According to r2SCANh, LiN3 (space group C2/m) has a bulk modulus B0 of 40 GPa. When it is measured, the bulk modulus is 19.1 GPa (equation of state).
According to LDA, rock-salt YS (space group Fm-3m) has a bulk modulus B0 of 111 GPa. When YS (Fm-3m) is measured, the bulk modulus is 93 GPa.
At the rev-vdW-DF2 level, cubic Cs2AgBiBr6 shows a bulk modulus B0 of 26 GPa. When it is measured, the bulk modulus is 27.3 GPa.
At the r²SCAN level, Ti2AlC MAX phase (space group P63/mmc) shows a bulk modulus B0 of 148 GPa. Experimentally, it has a bulk modulus of 139.6 GPa (300 K, resonant ultrasound spectroscopy).
According to r²SCAN, spinel ZnGa2O4 has a bulk modulus B0 of 196 GPa. Measurements on it find a bulk modulus of 233 GPa (spinel).
According to AM05, cubic SrTiO3 (space group Pm-3m) has a bulk modulus B0 of 181 GPa. In experiments on it, the bulk modulus is 176 GPa (298 K, isothermal).
According to revPBE, η-carbide-type Ti4Ni2O has a bulk modulus B0 of 162 GPa.
At the HSEsol level, Ta2AlC MAX phase (space group P63/mmc) shows a bulk modulus B0 of 213 GPa. In the lab, it shows a bulk modulus of 251 GPa (MAX phase).